DFT results

PBEsol gives NiPtCd<sub>2</sub>Al<sub>8</sub> (P2/m) ((001) in-plane biaxial strain of +1.5%) a V/N of 18 Å3/atom.
PBE predicts that BiPbGeTaO<sub>6</sub> (F-43m) has a V/N of 16 Å3/atom.
PET-OMat-S (machine-learned potential) predicts that Ge<sub>3</sub>Pb<sub>2</sub>C<sub>3</sub> (P3m1) has a V/N of 18 Å3/atom.
r2SCAN gives CdTe ((001) in-plane biaxial strain of -0.75%) a V/N of 35 Å3/atom. In experiments on unstrained CdTe (F-43m), the volume is 34.01 Å³/atom (diffraction).
rigid-ion Morse (force field) predicts that SrZrO<sub>3</sub> (Pm-3m) (at p = 20 GPa) has a V/N of 13 Å3/atom. As measured, SrZrO3 (Pnma) at ambient pressure has a volume of 13.79 Å³/atom (diffraction).
PET-OMAD-S (machine-learned potential) predicts that TaNbO<sub>5</sub> (Pm) ((001) in-plane biaxial strain of -0.8%) has a V/N of 14 Å3/atom.
PET-OMat-S (machine-learned potential) gives K<sub>2</sub>NiO<sub>2</sub> (I4/mmm) ((001) in-plane biaxial strain of -2%) a V/N of 20 Å3/atom. In the lab, unstrained K2NiO2 (I4/mmm) shows a volume of 20.06 Å³/atom (diffraction).
MEAM (force field) predicts that Si<sub>7</sub>C<sub>3</sub> (R3m) ((0001) in-plane biaxial strain of +0.75%) has a V/N of 14 Å3/atom.
MACE-MPA-0 (machine-learned potential) gives Ca<sub>2</sub>AlTaO<sub>6</sub> (P4/mmm) a V/N of 12 Å3/atom.
PET-MAD-S 1.6 (machine-learned potential) gives Zr<sub>3</sub>Sc (Pm-3m) a V/N of 24 Å3/atom.
MACE-MPA-0 (machine-learned potential) gives Ca<sub>2</sub>SbPO<sub>6</sub> (Fm-3m) (at p = 8 GPa) a V/N of 12 Å3/atom.
LDA gives cubic RbGeBr<sub>3</sub> (Pm-3m) a V/N of 31 Å3/atom. In experiments on RbGeBr3 (Pna21), the volume is 34.80 Å³/atom (diffraction).